Calculated properties

tetragonal Ho4Mn3RuSi4 [No. 115] was studied in r²SCAN, from the optical spectrum, where its plasma energy of the free electrons equals 1.75 eV.
orthorhombic Ca7O2Sb3 [No. 65] was studied in r²SCAN, from the optical spectrum, where its plasma energy of the free electrons equals 2.17 eV.
Within r²SCAN+rVV10, from the optical spectrum, cubic C3N4Ti8 [No. 212] is found to have a plasma energy of the free electrons of 2.00 eV.
Within r²SCAN, from the optical spectrum, rock-salt HfN is found to have a plasma energy of the free electrons of 9.33 eV. Experiment gives HfN (Fm-3m) a plasma energy of 8.01 eV (film, 295 K, Drude-Lorentz fit to published optical spectra).
cubic La3LiSe4 [No. 221] was studied in r²SCAN+rVV10, from the optical spectrum, where its plasma energy of the free electrons equals 4.06 eV.
Within r²SCAN, from the optical spectrum, monoclinic Al4W [No. 8] is found to have a plasma energy of the free electrons of 2.25 eV.
Within r²SCAN, from the optical spectrum, CaLaGe3 [Fmmm] is found to have a plasma energy of the free electrons of 1.85 eV.
rhombohedral As2CdSn2 [No. 166] was studied in r²SCAN+rVV10, from the optical spectrum, where its plasma energy of the free electrons equals 5.07 eV.